Within PBEsol0, a neutral Y interstitial in C1 Ge3 Te4 Y8 (R-3m, #166) (32-atom supercell) (remark: doubtful: the moment doesn't fit the electron count, so bands are partly filled on this k-mesh) is found to have a calculated E_LUMO − E_HOMO of 0.000 eV, a total magnetic moment per cell of 1.25 Bohr magnetons and a maximum local spin moment of 0.165 Bohr magnetons. Experiment gives LaNbO4 (C2/c) a band gap of 4.35 eV (monoclinic fergusonite, powder, UV-vis diffuse reflectance). fergusonite LaNbO4 (C2/c) was studied in DD-RSH-CAM, where its calculated largest spacing between adjacent energy levels near the Fermi level equals 6.634 eV and its calculated E_LUMO − E_HOMO equals 6.634 eV. Sn2SiGe2 (C2/m) was studied in HSE06, where its DOS near EF (about ±0.2 eV) equals 0.412 states/eV per atom. Te substituting for I (site 2 of 2) in a sheet of Bi2SSeI2 (1 in 12) was studied in BLYP (remark: doubtful), where its ionization potential (IP) equals 5.74 eV. Within rVV10, a 2D form of Pd1 Te4 V1 (Cm, #8) (2-layer stack) is found to have an average nearest-neighbor distance ⟨dNN⟩ of 2.693 Å, a thickness t measured between outermost atomic centres of 10.23 Å and an average interlayer distance d of 6.453 Å. Within r²SCAN, a (11-20)-oriented Al3 Cu1 Ni1 surface (R3m, #160) (slab thickness = 5.5 Å) (remark: doubtful) is found to have a DOS near EF (about ±0.2 eV) of 0.413 states/eV per atom. Br substituting for Se (site 2 of 4) in In2GaSe2S (P3m1) (1 in 16) was studied in HSE06+D3(BJ) (remark: doubtful: it includes the strain energy of another functional's geometry), where its substitution energy E_sub equals 0.84 eV. Within EAM (force field), Cu2 Pd3 (P4/mmm, #123) (remark: without LO-TO splitting) is found to have a highest phonon wavenumber at q = 0 (without LO–TO splitting) of 237 1/cm.